Computed values

| Crystal | Space group | Case | Functional | Result | lab value |
|---|---|---|---|---|---|
| tetragonal HfTiCu | P4/nmm, tetragonal | +1.5% biaxial strain in the (110) plane | HSE06 hybrid DFT | calculated band gap 0.00 eV | - |
| tetragonal NbAs | I4$_1$md, tetragonal | -2.25% uniaxial strain along [110] | HSEsol | volume 16.7 Å³ per atom | unstrained NbAs (I41md): volume = 17.39 Å³/atom (diffraction) |
| NaCl | - | +2.25% biaxial strain in the (110) plane | DFT-LDA | calculated smallest direct gap 4.874 eV | unstrained NaCl (NaCl structure, Fm-3m): band gap = 8.5 eV (approximate value) |
| hexagonal Nb$_3$MoN$_4$ | P$\bar{6}$m2, hexagonal | +1.5% biaxial strain in the (0001) plane | rev-vdW-DF2 | density of states within about 0.2 eV of the Fermi level 0.316 states/eV per atom; energy relative to the unstrained cell 9.690 meV/atom; mean in-plane stress, positive in tension 9.874 GPa | - |